{"formula": "PbSO3", "sg": "Pnma", "xc": "DFT (r2SCAN)", "r2SCAN electronic dielectric constant": 4.15}
{"formula": "Sc2O3", "sg": "R-3c", "experimental value": "Sc2O3 (Ia-3): electronic permittivity 3.96 (square of refractive index)", "xc": "DFT (r2SCAN)", "r2SCAN electronic dielectric constant": 4.39}
{"formula": "gamma-Ta2Ba4O9", "sg": "P63/m", "xc": "DFT (r2SCAN)", "r2SCAN electronic dielectric constant": 3.63}
{"formula": "BeTe", "sg": "F-43m", "experimental value": "electronic permittivity 6.9", "xc": "DFT (r2SCAN)", "r2SCAN electronic dielectric constant": 6.89}
{"formula": "Ag2CuAsO4", "sg": "P1", "xc": "DFT (r2SCAN)", "r2SCAN electronic dielectric constant": 6.36}
{"formula": "NbAlSr2O6", "sg": "Fm-3m", "xc": "DFT (r2SCAN)", "r2SCAN electronic dielectric constant": 4.24}
{"formula": "tetragonal SiS2", "xc": "DFT (r2SCAN)", "r2SCAN electronic dielectric constant": 4.62}
{"formula": "Bi2O2Se", "sg": "I4/mmm", "experimental value": "electronic permittivity 13.3 (single crystal, in the basal plane, infrared reflectivity fit)", "xc": "DFT (r2SCAN)", "r2SCAN electronic dielectric constant": 10.96}
{"formula": "Au2CuAsO4", "sg": "P1", "xc": "DFT (r2SCAN)", "r2SCAN electronic dielectric constant": 7.85}
{"formula": "LaTaO4", "sg": "Cmc21", "experimental value": "LaTaO4 (monoclinic P21/c): electronic permittivity 4.63 (ceramic, 300 K, infrared reflectivity fit)", "xc": "DFT (r2SCAN)", "r2SCAN electronic dielectric constant": 4.69}
{"formula": "ordered Mg0.25Cd0.75S", "sg": "Pmn21", "xc": "DFT (r2SCAN)", "r2SCAN electronic dielectric constant": 4.89}
{"formula": "TaON", "sg": "I41md", "xc": "DFT (r2SCAN)", "r2SCAN electronic dielectric constant": 6.69}
{"formula": "ZrGa5La3O14", "sg": "P321", "xc": "DFT (r2SCAN)", "r2SCAN electronic dielectric constant": 3.86}
{"formula": "rhombohedral Sn2K2O3", "xc": "DFT (r2SCAN)", "r2SCAN electronic dielectric constant": 4.63}
{"formula": "H-type La2Si2O7", "xc": "DFT (r2SCAN)", "r2SCAN electronic dielectric constant": 3.46}
{"formula": "Al2S3", "sg": "R-3c", "xc": "DFT (r2SCAN)", "r2SCAN electronic dielectric constant": 6.44}
{"formula": "AlHgSbTe", "sg": "R3m", "xc": "DFT (r2SCAN)", "r2SCAN electronic dielectric constant": 11.57}
{"formula": "chalcopyrite SnZnAs2", "experimental value": "electronic permittivity 13 (in the basal plane)", "xc": "DFT (r2SCAN)", "r2SCAN electronic dielectric constant": 13.66}
{"formula": "Cd3Te2S", "sg": "P3m1", "xc": "DFT (r2SCAN)", "r2SCAN electronic dielectric constant": 7.12}
{"formula": "NaGaP", "sg": "C2/m", "xc": "DFT (r2SCAN)", "r2SCAN electronic dielectric constant": 9.32}
{"formula": "Ge2Sb2Se5", "sg": "P-3m1", "xc": "DFT (r2SCAN)", "r2SCAN electronic dielectric constant": 28.04}
{"formula": "In2ZnCu2S5", "sg": "Cm", "xc": "DFT (r2SCAN)", "r2SCAN electronic dielectric constant": 8.11}
{"formula": "Bi3SbO7", "sg": "P-1", "xc": "DFT (r2SCAN)", "r2SCAN electronic dielectric constant": 5.29}
{"formula": "cotunnite HfO2", "experimental value": "HfO2 (phase not stated): electronic permittivity 4 (refractive index squared)", "xc": "DFT (r2SCAN)", "r2SCAN electronic dielectric constant": 5.32}
{"formula": "InZnAsTe", "sg": "Pmn21", "xc": "DFT (r2SCAN)", "r2SCAN electronic dielectric constant": 9.91}
{"formula": "Sr2F5", "sg": "C2/m", "xc": "DFT (r2SCAN)", "r2SCAN electronic dielectric constant": 2.26}
{"formula": "Ag2GaBS4", "sg": "I-4", "xc": "DFT (r2SCAN)", "r2SCAN electronic dielectric constant": 6.67}
{"formula": "Ba2OTe", "sg": "P4/nmm", "xc": "DFT (r2SCAN)", "r2SCAN electronic dielectric constant": 4.84}
{"formula": "Ba2LaC3O9F", "sg": "P21/m", "xc": "DFT (r2SCAN)", "r2SCAN electronic dielectric constant": 2.93}
{"formula": "Bi2Ca2Sr2O", "sg": "I4/mmm", "xc": "DFT (r2SCAN)", "r2SCAN electronic dielectric constant": 8.29}
{"formula": "Mg4Se3S", "sg": "R3m", "xc": "DFT (r2SCAN)", "r2SCAN electronic dielectric constant": 4.14}
{"formula": "fergusonite LuNbO4", "sg": "C2/c", "xc": "DFT (r2SCAN)", "r2SCAN electronic dielectric constant": 4.62}